Within r²SCAN, TiVMoN3 (R3) is found to have a compression modulus of 343 GPa.

Within HSE, Ac2Zr2O7 (Fd-3m) is found to have a calculated E_g of 5.79 eV.

AcNiRu (Imma) was studied in r²SCAN, where its density equals 11.33 g cm⁻³, its ΔE vs. competing phases equals 109 meV/atom, its atomization energy per atom equals 4.87 eV/atom and its DOS at E_F equals 0.76 per eV per atom.

LiAgZnSiO4 (I-4) was studied in r²SCAN, where its mean atomic volume equals 11.4 Å^3/atom.

Within r²SCAN+rVV10, KSc2AsS2 (P-3m1) is found to have a magnetic moment per atom of 0.00 μ_B/atom.

W17InAs2 (I4mm) was studied in r²SCAN, where its density equals 16.61 g cm⁻³, its ΔE vs. competing phases equals 75 meV/atom, its atomization energy per atom equals 7.15 eV/atom and its DOS at E_F equals 0.45 per eV per atom.

Rb2C2O4 (Pbam) was studied in r²SCAN, where its energy gain upon hole self-trapping equals 1.31 eV and its position of the hole polaron level relative to the valence band edge equals 3.27 eV.

Within r²SCAN+rVV10, the (10-10) facet of W(N3)6 (tungsten hexaazide) (P-3) is found to have an E_vac − E_VBM of 7.22 eV.

The (0001) facet of V2CdC (P-3m1) was studied in r²SCAN, where its E_surf equals 0.62 J m-2.

Within r²SCAN+rVV10, KSi2Se4 (C2/m) is found to have a magnetic moment per atom of 0.00 μ_B/atom.

Within r²SCAN, wurtzite beryllium selenide is found to have a mean atomic volume of 17.2 Å^3/atom.

The (111) facet of CoRuP2 (Pmc21) (no spin) was studied in r²SCAN, where its E_surf equals 1.65 J m-2.

Within r²SCAN+U, Ca2FeTaO6 (P21/c) is found to have a magnetic moment per atom of 0.00 μ_B/atom.

Within r²SCAN, HfZrAl2C2N2 (R-3m) is found to have a density of 6.41 g cm⁻³, a ΔE vs. competing phases of 265 meV/atom and an atomization energy per atom of 6.58 eV/atom.

The (001) facet of Ca4Hf3O10 (Pbca) was studied in r²SCAN, where its E_surf equals 0.99 J m-2.

The (221) facet of Ti3AgAu2Al3 (Cmcm) was studied in r²SCAN, where its E_surf equals 1.22 J m-2.

Ac3SbAsN (P21/c) was studied in r²SCAN+rVV10, where its shear elastic modulus equals 29 GPa and its elastic modulus equals 74 GPa.

Within r²SCAN, ZnGa5TiN7 (P1) is found to have a mean atomic volume of 11.6 Å^3/atom.

HgBe7Te8 (P3m1) was studied in r²SCAN+rVV10, where its density equals 5.58 g cm⁻³, its ΔE vs. competing phases equals 35 meV/atom and its atomization energy per atom equals 3.37 eV/atom.

Within r²SCAN+U, InMoO4 (Cmmm) is found to have an E_form of -1.96 eV/atom.

Within r²SCAN, the (001) surface of RbV4O10 (Immm) is found to have an electron work function of 3.88 eV.

Within r²SCAN, V6CN (Pm) is found to have a magnetic moment per atom of 0.00 μ_B/atom.

HfFeCo (Imma) was studied in r²SCAN, where its compression modulus equals 167 GPa.

Within r²SCAN, Ba3SiO5 (tribarium silicate) (I4/mcm) is found to have a mean atomic volume of 16.7 Å^3/atom. As measured, Ba3SiO5 (I4/mcm) has a volume of 16.62 Å³/atom (diffraction).